DFT results

DFT (r2SCAN) predicts that wurtzite InSb has a cell volume per atom of 35 Å³/atom. Experimentally, InSb (F-43m) has a volume of 33.98 Å³/atom (diffraction).